DFT results

When Ta6O [C2/m, monoclinic] (at 5 GPa) is calculated with DFT-r2SCAN (remark: without LO-TO splitting), the ω_max(Γ) is 666 1/cm.

We ran vdW-DF3-opt2 on Cs3Au2Br [Immm, orthorhombic] (at 4 GPa) (remark: without LO-TO splitting) and found that its ω_max(Γ) is 134 1/cm.

We ran DFT-r2SCAN on Cs2SeI4 [I4/mmm] (remark: without LO-TO splitting) and found that its ω_max(Γ) is 138 1/cm.

When Rb2Ag2TiSe4 [C222, orthorhombic] (on the lattice of K2Ag2TiSe4) is calculated with DFT-PBEsol (remark: without LO-TO splitting), the ω_max(Γ) is 327 1/cm.

We ran DFT-PBEsol on Be2SSe [I-42d] (+0.8% uniaxial strain along [100]) (remark: without LO-TO splitting) and found that its ω_max(Γ) is 633 1/cm.

When B1 LiCl is calculated with PET-OMAD-S (machine-learned potential) (remark: without LO-TO splitting), the ω_max(Γ) is 198 1/cm. In the lab, LiCl (Fm-3m) shows a highest zone-centre phonon of 201 cm⁻¹ (film, far-infrared transmission).

When scheelite-type BaWO4 (at 4.5 GPa) is calculated with DFT-PBEsol (remark: without LO-TO splitting), the ω_max(Γ) is 932 1/cm. As measured, BaWO4 (I41/a) at ambient pressure has a highest zone-centre phonon of 925 cm⁻¹ (spontaneous Raman).

We ran HISS on VNbC2 [P-6m2, hexagonal] (on the lattice of TaNbC2) (remark: without LO-TO splitting) and found that its ω_max(Γ) is 675 1/cm.

We ran MACE-MPA-0 (machine-learned potential) on La3RuZn2 [P4/mmm, tetragonal] (remark: without LO-TO splitting) and found that its ω_max(Γ) is 108 1/cm.

When Pt2Mo-type VNi2 (-2.4% biaxial strain in the (001) plane, other dimensions held) is calculated with PET-OMAD-S (machine-learned potential) (remark: without LO-TO splitting), the ω_max(Γ) is 306 1/cm.

When 15R-SiC [R3m] (-1.6% uniaxial strain along [11-20]) is calculated with DFT-PBEsol (remark: without LO-TO splitting), the ω_max(Γ) is 930 1/cm. Measurements on unstrained SiC (15R, R3m) find a highest zone-centre phonon of 965 cm⁻¹ (Raman).

We ran DFT-PBEsol on SrMgCu2Zn2 [P-3m1] (remark: without LO-TO splitting) and found that its ω_max(Γ) is 256 1/cm.

We ran DFT-PBEsol on La2GaSi2 [P4/mbm, tetragonal] (remark: without LO-TO splitting) and found that its ω_max(Γ) is 384 1/cm.

When Se4O9 [R-3] is calculated with MACE-MPA-0+D3(BJ) (machine-learned potential) (remark: without LO-TO splitting), the ω_max(Γ) is 751 1/cm.

We ran DFT-PBEsol on BeS [F-43m, cubic] (on the lattice of BeSe) (remark: without LO-TO splitting) and found that its ω_max(Γ) is 438 1/cm.

When BeGePAs [I212121, orthorhombic] is calculated with DFT-PBEsol (remark: without LO-TO splitting), the ω_max(Γ) is 583 1/cm.

When Hg2Mg4SeTe5 [P3m1, trigonal] (+1.6% uniaxial strain along [11-20]) is calculated with PET-OMat-S (machine-learned potential) (remark: without LO-TO splitting), the ω_max(Γ) is 283 1/cm.

We ran rVV10 on TaS2 [R-3m, rhombohedral] (+4.5% shear strain between [11-20] and [1-100]) (remark: without LO-TO splitting) and found that its ω_max(Γ) is 360 1/cm. When unstrained TaS2 (2H, P63/mmc) is measured, the highest zone-centre phonon is 400 cm⁻¹ (Raman spectroscopy).

We ran DFT-r2SCAN on Cu2HgCl2Br2 [C2, monoclinic] (remark: without LO-TO splitting) and found that its ω_max(Γ) is 246 1/cm.

When BaCaBi2O4I2 [Amm2, orthorhombic] (+3% biaxial strain in the (001) plane, other dimensions held) is calculated with DFT-PBEsol (remark: without LO-TO splitting), the ω_max(Γ) is 496 1/cm.

We ran DFT-PBEsol on Cu2Al3 [P-3m1, trigonal] (remark: without LO-TO splitting) and found that its ω_max(Γ) is 355 1/cm.

We ran DFT-PBEsol on Ba2N2F [C2/c, monoclinic] (-1% biaxial strain in the (001) plane) (remark: without LO-TO splitting) and found that its ω_max(Γ) is 1339 1/cm.

When Ag2ZnSiS4 [I-4, tetragonal] is calculated with HISS (remark: without LO-TO splitting), the ω_max(Γ) is 523 1/cm.

When KLi2F3 [Immm, orthorhombic] is calculated with DFT-PBEsol (remark: without LO-TO splitting), the ω_max(Γ) is 471 1/cm.